DFT results

ScGaHfO₅ (No. 12) by DFT (r2SCAN) => total magnetic moment per atom 0.00 μB/atom
RuP₃ (No. 15) by r2SCAN+rVV10 => total magnetic moment per atom 0.00 μB/atom
La2MoO6 (R-3) by hybrid DFT (HSE06) => theoretical Eg 3.86 eV; vs experimental value: La2MoO6 (I-42m): band gap = 3.65 eV (powder, absorption edge from reflection spectrum)
Ti3Fe4Ge (Im-3m), double counting: fixed, bands: pbesol, kelvin: 600 by PBEsol+DMFT at 600 K with a fixed double counting => relative DMFT spectral weight of the magnetic ions at the poorer gap edge (taken as 0 for no gap or a gap set by a wide band) 0.00 %
Sc2Se3 (Fddd) by r2SCAN+rVV10 => V/N 23.8 A^3/atom
wurtzite gallium(III) antimonide (No. 186) by r2SCAN+rVV10 => formation enthalpy -0.20 eV atom⁻¹; vs experimental value: GaSb (F-43m): formation enthalpy = -43.9 kJ/mol (298 K)
Cu6W4O15 (C2/m) by hybrid DFT (HSE06) => V/N 13.5 A^3/atom
Cs2MgTe2 (P-4m2) by r2SCAN+rVV10 => V/N 40.7 A^3/atom
In₂GeS₅ (No. 194) by r2SCAN+rVV10 => V/N 23.6 A^3/atom
Zr₂MoO₇ (No. 2) by r2SCAN+rVV10 => theoretical density 5.35 g/cc, formation energy with respect to competing phases 43 meV/atom, cohesive energy (E_coh) 6.87 eV atom⁻¹
nickel(II) tetrachloroaluminate (No. 15) by derived from the RPA on the spins' coupling (on r2SCAN+U's orbitals) (remark: too small to rank the orders) => RPA energy of the ferromagnetic state relative to the most stable antiparallel order 0.0 meV per magnetic atom
Y₂Cu₂O₅ (No. 84) by a learned potential, on a structure that the potential relaxed and DFT didn't => volume of the MLFF-optimized structure without DFT optimization 11.69 A^3/atom, ΔEf with both energy and relaxation from an ML potential instead of DFT -2.512 eV atom⁻¹, ML-potential decomposition energy (negative if stable, structure relaxed by the potential and not by DFT) 44 meV/atom; vs experimental value: Y2Cu2O5 (Pna21): volume = 13.07 Å³/atom (diffraction), formation enthalpy = -2210 kJ/mol (powder, 298.15 K)